VZrSi$_{4}$ (No. 22) by PET-OMat-S (machine-learned potential) → E$_{form}$ -0.43 eV/atom
Ni$_{2}$CoSi$_{6}$ (No. 71) by rSCAN (remark: doubtful: it includes the strain energy of another functional's geometry) → E$_{form}$ -0.40 eV/atom
NbTaC$_{2}$ (No. 166), +3.6% biaxial strain parallel to (0001) by r2SCAN → average DOS within approximately ±0.2 eV of the Fermi level 0.341 states/eV per atom, mean Fermi velocity ⟨v$_{F}$⟩ 7.568 10⁵ m/s
SnMg$_{5}$CaGeO$_{2}$ (No. 38) by PBEsol → E$_{form}$ -1.21 eV/atom
Ge$_{15}$Si (No. 6), uniaxially strained by -3% along [010] by GFN1-xTB (tight binding) → E$_{strained}$ − E$_{unstrained}$ 6.716 meV/atom, uniaxial tensile stress (negative in compression) -2.949 GPa
MgZn4O5 (R-3m) by PBE (remark: doubtful) → ε(0) 24.5
ReZrS$_{4}$ (No. 187), cell parameters taken from MoReS$_{4}$ by vdW-DF → average DOS within approximately ±0.2 eV of the Fermi level 0.710 states/eV per atom
ZnSe (No. 181) by PBE+D3(BJ) → V/N 20.5 Å³ per atom [expt.: ZnSe (F-43m): volume 22.55 Å³/atom (diffraction)]